Computed values

1. Ba₃P₄ (space group Fdd2, no. 43): GGA-PBE harmonic average of the effective mass of holes over crystal directions 0.902 m_e
2. InGa₅Al₂P₈ (space group Cm, no. 8): PBE+D4 (remark: doubtful: it includes the strain energy of another functional's geometry) formation energy from the elements -0.43 eV atom⁻¹
3. Li₄AgF₅ (space group C2/m, no. 12), -1.5% biaxial strain parallel to (001): GGA-PBEsol E_strain 2.108 meV atom⁻¹, average of the two in-plane principal stresses (tension taken as positive) -1.845 GPa
4. CoFe (space group Imma, no. 74), +1.6% biaxial strain parallel to (001): EAM (force field) E_strain 6.054 meV atom⁻¹, average of the two in-plane principal stresses (tension taken as positive) 5.129 GPa
5. In2AlGaO6 (space group R3): revPBE me* 0.20 m_e
6. CsCl-type YCu: SevenNet-0 (machine-learned potential) average volume per atom 21.0 Å³ per atom
7. Fe₄Co₃ (space group R3, no. 146), P = 10 GPa: GGA-PBE total magnetic moment per atom 2.07 μB per atom
8. YLuTa₂O₈ (space group P2, no. 3): GGA-PBE calculated direct band gap 4.402 eV
9. Al₂Ga₂P₃As (space group Pm, no. 6): HSE06@PBE calculated energy band gap 1.94 eV
10. Al₃AsSb₂ (space group P3m1, no. 156), shear strain of +3% between the [0001] and [11̄00] directions: HSE06@PBE calculated direct band gap 1.021 eV
11. Au₂WS₄ (space group P4̄2m, no. 111), ε = +3% along [110], all other strain components zero: PBE+D3(BJ) (remark: doubtful) orientationally averaged electronic relative permittivity εr,∞ 7.011, direction-averaged n(0) 2.648
12. GaAlN2 (space group Pmn21): GGA-PBEsol static k value 9.4
13. Ge₃HfTi₂O₉ (space group P4/mmm, no. 123): MACE-MPA-0 (machine-learned potential) formation energy from the elements -2.15 eV atom⁻¹
14. MgZn₃Cd₂O₆ (space group Cm, no. 8), +2% biaxial strain parallel to (100): GGA-PBE maximum first-shell bond length around cadmium 2.256 Å, ε⊥ (normal to the (100) plane) -2.328 %
15. rock-salt GaAs (space group Fm-3m): GGA-PBE formation energy from the elements -0.04 eV atom⁻¹ [measured: GaAs (F-43m): formation enthalpy -17 kcal/mol (298 K)]
16. GdMoO₄F (space group P2₁/c, no. 14): PBE+U total magnetic moment per atom 1.00 μB per atom
17. LaAlH₆ (space group R3̄m, no. 166), +0.5% biaxial strain parallel to (0001): GGA-PBEsol average volume per atom 9.4 Å³ per atom
18. SiO₂ (space group Pna2₁, no. 33), under uniaxial strain of -1.5% in the [001] direction: PW91 me* 0.69 m_e [measured: SiO2 (amorphous): electron mass 0.5 m_e (film, tunnelling effective mass, thermally grown thin oxide, Fowler-Nordheim tunnelling)]
19. Hf4Se3S5 (space group Cm), Cm order with 50% unlike pairs: PBEsol+D3(BJ) average volume per atom 21.3 Å³ per atom
20. HfZrO₄ (space group Pc, no. 7), under uniaxial strain of +2.25% in the [001] direction: GGA-PBEsol (remark: doubtful) harmonic average of the effective mass of holes over crystal directions 2.551 m_e
21. CaCdPb (space group P6̄2m, no. 189), ε = +2% along [11̄00], all other strain components zero: MACE-MPA-0 (machine-learned potential) E_strain 1.674 meV atom⁻¹, uniaxial stress σ (positive in tension) 0.919 GPa
22. TaN (space group I4₁md, no. 109): AM05 calculated energy band gap 0.54 eV [measured: TaN (ε, hexagonal, P-62m): band gap 0 eV (a metal, no gap)]
23. rock salt CsCl (space group Fm3̄m, no. 225): PBE+D3(BJ) (remark: without LO-TO splitting) maximum zone-center phonon frequency (no LO-TO splitting) 98 cm⁻¹ [measured: CsCl (Pm-3m): highest zone-centre phonon 101 cm⁻¹ (film, far-infrared transmission)]
24. Ga₃AlSbAs₃ (space group Cm, no. 8): PET-OMAD-S (machine-learned potential) compression modulus 60 GPa
25. MnGe4Se2Te3 (space group I4mm): GGA-PBE formation energy from the elements -0.11 eV atom⁻¹
26. WRhCd₂ (space group Fm3̄m, no. 225): MACE-MPA-0 (machine-learned potential) (remark: without LO-TO splitting) maximum zone-center phonon frequency (no LO-TO splitting) 163 cm⁻¹
27. Ca₆As₂Cl₃Br₃ (space group Pmmm, no. 47): GGA-PBEsol me* 0.38 m_e
28. SrRh₂P₂ (space group I4/mmm, no. 139): GGA-PBEsol average volume per atom 17.9 Å³ per atom
29. Pb₃HfTi₂O₉ (space group P4mm, no. 99): GGA-PBE ρ 8.174 g/cm3, mean nearest-neighbor separation 2.038 Å, cell length a 3.932 Å, lattice parameter c 13.66 Å, average distance from the Hf site to its 5 nearest neighbors 2.029 Å
30. Ge7C (space group Pmn21): GGA-PBEsol average volume per atom 19.7 Å³ per atom
31. ZnTe (space group R3m): GGA-PBEsol ρ 5.726 g/cm3, mean nearest-neighbor separation 2.627 Å, cell length a 4.290 Å, lattice parameter c 63.20 Å, average distance from the Te site to its 4 nearest neighbors 2.629 Å [measured: ZnTe (zincblende, F-43m): density 5.636 g/cm³]
32. NiAuAl (space group I4̄m2, no. 119): GGA-PBEsol calculated energy band gap 0.00 eV